Calculated properties

We ran r²SCAN, quasi-harmonic to first order on magnesium chromite (space group Fd3̄m, No. 227) and found that its average linear CTE at room temperature (r2SCAN) is 4.6 ppm/K, its r²SCAN mean coefficient of linear thermal expansion (CLTE) between 300 and 1000 K is 6.4 ppm/K, its r2SCAN Grüneisen parameter γ at room temperature is 0.90 and its r2SCAN thermal pressure coefficient at room temperature is 2.55 MPa/K. Experiment gives it a linear thermal expansion coefficient of 8.2 10⁻⁶/K (spinel, 273 to 1473 K).
We ran r²SCAN, quasi-harmonic to first order on La₂InTe (space group Cmcm, No. 63) and found that its average linear CTE at room temperature (r2SCAN) is 11.5 ppm/K, its r²SCAN mean coefficient of linear thermal expansion (CLTE) between 300 and 1000 K is 11.8 ppm/K, its r2SCAN Grüneisen parameter γ at room temperature is 1.48 and its r2SCAN thermal pressure coefficient at room temperature is 1.81 MPa/K.
When Sc₃ZrB₈ (space group P6/mmm, No. 191) is calculated with r²SCAN, quasi-harmonic to first order, the average linear CTE at room temperature (r2SCAN) is 5.9 ppm/K, the r²SCAN mean coefficient of linear thermal expansion (CLTE) between 300 and 1000 K is 7.83 ppm/K, the r2SCAN Grüneisen parameter γ at room temperature is 1.32 and the r2SCAN thermal pressure coefficient at room temperature is 3.51 MPa/K.
We ran r²SCAN, quasi-harmonic to first order on Zr4TlC2 (space group Cmcm) and found that its average linear CTE at room temperature (r2SCAN) is 7.1 ppm/K, its r²SCAN mean coefficient of linear thermal expansion (CLTE) between 300 and 1000 K is 7.78 ppm/K, its r2SCAN Grüneisen parameter γ at room temperature is 1.54 and its r2SCAN thermal pressure coefficient at room temperature is 3.19 MPa/K.
When MnPd₂ (space group Pnma, No. 62) is calculated with r²SCAN, quasi-harmonic to first order, the average linear CTE at room temperature (r2SCAN) is 12.88 ppm/K, the r²SCAN mean coefficient of linear thermal expansion (CLTE) between 300 and 1000 K is 13.3 ppm/K, the r2SCAN Grüneisen parameter γ at room temperature is 2.17 and the r2SCAN thermal pressure coefficient at room temperature is 5.80 MPa/K.
When Sc₃Te₄ (space group I4/mmm, No. 139) is calculated with r²SCAN, quasi-harmonic to first order, the average linear CTE at room temperature (r2SCAN) is 13.3 ppm/K, the r²SCAN mean coefficient of linear thermal expansion (CLTE) between 300 and 1000 K is 14.0 ppm/K, the r2SCAN Grüneisen parameter γ at room temperature is 1.534 and the r2SCAN thermal pressure coefficient at room temperature is 2.17 MPa/K.
We ran r²SCAN, quasi-harmonic to first order on L12 yttrium trialuminide and found that its average linear CTE at room temperature (r2SCAN) is 13.9 ppm/K, its r²SCAN mean coefficient of linear thermal expansion (CLTE) between 300 and 1000 K is 14.9 ppm/K, its r2SCAN Grüneisen parameter γ at room temperature is 1.68 and its r2SCAN thermal pressure coefficient at room temperature is 3.33 MPa/K.
When LiBa₂OsO₆ (space group Fm3̄m, No. 225) is calculated with r²SCAN, quasi-harmonic to first order, the average linear CTE at room temperature (r2SCAN) is 20.0 ppm/K, the r2SCAN Grüneisen parameter γ at room temperature is 2.12 and the r2SCAN thermal pressure coefficient at room temperature is 5.42 MPa/K.
When Nb₅Ge₃B (space group P6₃/mcm, No. 193) is calculated with r²SCAN, quasi-harmonic to first order, the average linear CTE at room temperature (r2SCAN) is 7.5 ppm/K, the r²SCAN mean coefficient of linear thermal expansion (CLTE) between 300 and 1000 K is 8.1 ppm/K, the r2SCAN Grüneisen parameter γ at room temperature is 1.80 and the r2SCAN thermal pressure coefficient at room temperature is 4.38 MPa/K.
When Sc3NiSi3 (space group C2/m) is calculated with r²SCAN, quasi-harmonic to first order, the average linear CTE at room temperature (r2SCAN) is 9.7 ppm/K, the r²SCAN mean coefficient of linear thermal expansion (CLTE) between 300 and 1000 K is 10.7 ppm/K, the r2SCAN Grüneisen parameter γ at room temperature is 1.52 and the r2SCAN thermal pressure coefficient at room temperature is 3.38 MPa/K.
When BaNb2O6 (space group C2221) is calculated with r²SCAN, quasi-harmonic to first order, the average linear CTE at room temperature (r2SCAN) is 9.3 ppm/K, the r²SCAN mean coefficient of linear thermal expansion (CLTE) between 300 and 1000 K is 10.0 ppm/K, the r2SCAN Grüneisen parameter γ at room temperature is 1.11 and the r2SCAN thermal pressure coefficient at room temperature is 2.58 MPa/K.
We ran r²SCAN, quasi-harmonic to first order on Mn3Fe2Si3 (space group P63/mcm) and found that its average linear CTE at room temperature (r2SCAN) is 10.7 ppm/K, its r²SCAN mean coefficient of linear thermal expansion (CLTE) between 300 and 1000 K is 11.8 ppm/K, its r2SCAN Grüneisen parameter γ at room temperature is 1.60 and its r2SCAN thermal pressure coefficient at room temperature is 4.78 MPa/K.
We ran r²SCAN, quasi-harmonic to first order on yttrium tetraboride (space group P4/mbm, No. 127) and found that its average linear CTE at room temperature (r2SCAN) is 5.5 ppm/K, its r²SCAN mean coefficient of linear thermal expansion (CLTE) between 300 and 1000 K is 7.6 ppm/K, its r2SCAN Grüneisen parameter γ at room temperature is 1.25 and its r2SCAN thermal pressure coefficient at room temperature is 2.93 MPa/K. In experiments on it, the linear thermal expansion coefficient is 7.68 10⁻⁶/K (293 to 1273 K).
When lithium lutetium fluoride (space group I4₁/a, No. 88) is calculated with r²SCAN, quasi-harmonic to first order, the average linear CTE at room temperature (r2SCAN) is 12.2 ppm/K, the r²SCAN mean coefficient of linear thermal expansion (CLTE) between 300 and 1000 K is 14.5 ppm/K, the r2SCAN Grüneisen parameter γ at room temperature is 1.07, the r2SCAN thermal pressure coefficient at room temperature is 3.22 MPa/K, the coefficient of thermal expansion αa in the a direction at room temperature calculated with r2SCAN is 12.9 ppm/K and the linear thermal expansion coefficient along the b axis at room temperature (r2SCAN) is 12.9 ppm/K. Measurements on it find a linear thermal expansion coefficient of 10.8 10⁻⁶/K (along c, 300 K) and a linear thermal expansion coefficient of 13.6 10⁻⁶/K (in the basal plane).
When β-copper pyrovanadate is calculated with r²SCAN, quasi-harmonic to first order, the average linear CTE at room temperature (r2SCAN) is 2.9 ppm/K, the r²SCAN mean coefficient of linear thermal expansion (CLTE) between 300 and 1000 K is 3.9 ppm/K, the r2SCAN Grüneisen parameter γ at room temperature is 0.25 and the r2SCAN thermal pressure coefficient at room temperature is 0.58 MPa/K. In experiments on it, the linear thermal expansion coefficient is -3.7 10⁻⁶/K (295 to 723 K, high-temperature X-ray diffraction).
When Ti₂Pd₂Au (space group Cmcm, No. 63) is calculated with r²SCAN, quasi-harmonic to first order, the average linear CTE at room temperature (r2SCAN) is 11.7 ppm/K, the r²SCAN mean coefficient of linear thermal expansion (CLTE) between 300 and 1000 K is 12.1 ppm/K, the r2SCAN Grüneisen parameter γ at room temperature is 2.28 and the r2SCAN thermal pressure coefficient at room temperature is 5.75 MPa/K.